Computed values

Br3PSr3 (No. 221)
functional: r2SCAN+SOC
hole conductivity effective mass (directional harmonic mean): 0.465 m_e

Re2S5SeTa (No. 156)
functional: rVV10
density ρ: 7.591 g cm⁻³
average nearest-neighbor distance: 2.461 Å
lattice parameter a: 3.342 Å
lattice constant c: 17.92 Å
Re-site bond length averaged over the 6 nearest neighbours: 2.458 Å

1T-stannic selenide, under 4 GPa
functional: PET-MAD-S 1.6+D3(BJ) (machine-learned potential)
cell volume per atom: 23.8 Å³ per atom
measured: SnSe2 (P-3m1) at ambient pressure: volume 25.74 Å³/atom (diffraction)

BaCaFSb (No. 129), at the lattice parameters of BaCaAsF
functional: DFT-r2SCAN
theoretical direct band gap: 1.440 eV

Sr4CdHgAs4 (Cm)
functional: DFT-HSE06
minimum first-shell distance around Cd: 2.697 Å
longest center-to-vertex distance in the Cd coordination polyhedron: 2.876 Å

Br3CaIK2 (No. 8)
functional: DFT-PBEsol
static εr: 7.7

LiCaRuGa3 (R3m), +1.5% biaxial strain in the (0001) plane
functional: DFT-r2SCAN
density of states within about 0.2 eV of the Fermi energy: 0.599 states/eV per atom
mean biaxial stress (tension positive): 2.054 GPa

PbSn2ZnS4 (Cm), -3% biaxial strain in the (100) plane
functional: DFT-HSE06
theoretical direct band gap: 1.831 eV
E_strain: 7.446 meV atom⁻¹
mean biaxial stress (tension positive): -1.578 GPa

Be2Mg2SeTe3 (No. 115), at the lattice parameters of Be2Mg2STe3
functional: DFT-HSE06
remark: without LO-TO splitting
ω_max(Γ): 507 1/cm

NbSe4Ti (No. 10), under biaxial strain of -2% in the (001) plane
functional: HSE06+D3(BJ)
remark: without LO-TO splitting
ω_max(Γ): 352 1/cm

AgCa2Pd2 (No. 12)
functional: DFT (LDA)
density of states within about 0.4 eV of the Fermi energy: 0.350 states/eV per atom

NSc2 (No. 141)
functional: DFT-r2SCAN
basal-plane ρe-ph at 300 K: 111.3 μΩ·cm
phonon resistivity ρph parallel to c at T = 300 K: 77.34 μΩ·cm
λe-ph: 0.563
300 K electron mean free path: 2.450 nm